CdZnIn4O8 (R3m) by r2SCAN-L (remark: doubtful) -> hole mass (harmonic mean over directions) 1.520 m_e
Sc4InGaN6 (C2/m) by r²SCAN -> lowest optical phonon at the zone centre (negative if imaginary) 106.9 cm⁻¹
MgCN₂ (R3̄m) by HSE12 -> calculated band gap 5.40 eV
GaAl₃N₃As (Cm), at p = 2 GPa by GGA-PBEsol -> volume 13.1 Å³ per atom
SnBr₂ (C2/m) by LDA -> volume 29.2 Å³ per atom
Hf₂TiAl (P4/mmm) by SCAN -> density of states within about 0.2 eV of the Fermi level 0.819 states/eV per atom, mean Fermi velocity 2.442 10⁵ m/s
ZnAl₂B₆ (P6/mmm) by r²SCAN -> resistivity from phonons at 300 K (in the basal plane) 4.948 μΩ cm, resistivity from phonons at 300 K (along c) 2.716 μΩ cm, electron-phonon coupling constant λ 0.308, electrons' mean free path at 300 K 36.51 nm
chalcopyrite ZnSiAs₂ (I4̄2d), at p = 1.5 GPa by vdW-DF-cx -> volume 21.7 Å³ per atom
Lu₃Cu₂AgO₆ (C2/m) by HSE -> density 7.859 g/cm³, mean distance to the nearest neighbour 1.977 Å, lattice constant a 5.969 Å, lattice constant b 10.31 Å, lattice constant c 6.198 Å, β of the conventional cell 108.5 °
pyrite-type RuS₂, at p = 6 GPa by GGA-PBEsol -> volume 14.1 Å³ per atom; vs lab value: RuS2 (Pa-3) at ambient pressure: volume 14.72 Å³/atom (diffraction)
LT-ZrMo₂O₈ by GGA-PBEsol -> lowest optical phonon at the zone centre (negative if imaginary) 28.17 cm⁻¹, mean electronic relative permittivity 3.753, long-wavelength refractive index (mean over directions) 1.937
Ca₂CdPd₂ (C2/m) by r²SCAN -> lattice constant a 7.391 Å, lattice constant b 8.600 Å, lattice constant c 4.463 Å, density 5.950 g/cm³, mean distance to the nearest neighbour 2.841 Å, mean distance from Cd to its 4 nearest neighbours 2.741 Å
HfRhCuZn (I-4m2) by GGA-PBEsol -> elastic constant C13 151.5 GPa, elastic constant C33 238.3 GPa, elastic constant C44 70.85 GPa, Drude plasma energy (mean over directions) 2.454 eV, Drude plasma energy (in the basal plane) 2.863 eV, Drude plasma energy (along c) 1.292 eV
VTa₂N₃ (R32) by LDA -> volume 9.8 Å³ per atom
ordered MgSe₀.₅Te₀.₅ (P3m1) by SCAN -> calculated band gap 2.35 eV
HgBiOSe (C2) by r²SCAN -> formation energy -0.70 eV per atom
GaAl₂N₃ (P3̄m1), shear strain of +1.2% between the [0001] and [11̄00] directions by r²SCAN -> lowest optical phonon at the zone centre (negative if imaginary) 156.3 cm⁻¹, mean lattice thermal conductivity at 300 K 22.00 W/(m K), lattice thermal conductivity across the c axis at 300 K 23.55 W/(m K), lattice thermal conductivity along the c axis at 300 K 18.92 W/(m K), mean lattice thermal conductivity at 300 K with a single isotope of each element 22.15 W/(m K)
ordered Mo₀.₅W₀.₅O₃ (P1̄) by GGA-PBEsol -> density 5.793 g/cm³, mean distance to the nearest neighbour 1.777 Å, lattice constant a 5.231 Å, lattice constant b 5.298 Å, lattice constant c 7.774 Å, mean distance from W to its 6 nearest neighbours 1.932 Å
RuNiCuAl₃ (P4mm) by r²SCAN -> resistivity from phonons at 300 K (in the basal plane) 11.59 μΩ cm, resistivity from phonons at 300 K (along c) 15.64 μΩ cm, electron-phonon coupling constant λ 0.330, electrons' mean free path at 300 K 10.65 nm
ε-FeSi, under biaxial strain of +2% in the (001) plane by GGA-PBEsol (remark: without LO-TO splitting) -> highest zone-center phonon 467 cm⁻¹; vs lab value: unstrained FeSi (cubic B20, P213): highest zone-centre phonon 436 cm⁻¹ (Raman scattering)
TiPtHg (P4/nmm), shear strain of +1.2% between the [100] and [001] directions by GGA-PBEsol -> lowest optical phonon at the zone centre (negative if imaginary) 48.68 cm⁻¹
orthorhombic InVO₄ by HSE06+BSE -> binding energy of the lowest direct exciton 1.092 eV, energy of the lowest bright exciton 3.746 eV, refractive index at 589 nm with excitons 2.091
KAu₂PSe₄ (I222), at p = 4.5 GPa by HSE -> lattice constant a 6.411 Å, lattice constant b 7.687 Å, lattice constant c 7.931 Å, density 6.626 g/cm³, mean distance to the nearest neighbour 2.400 Å, shortest distance from P to its first shell of neighbours 2.209 Å
ordered Cd₀.₂Hg₀.₄Zn₀.₄Se (I4̄m2) by MACE-MPA-0 (machine-learned potential) -> formation energy -0.49 eV per atom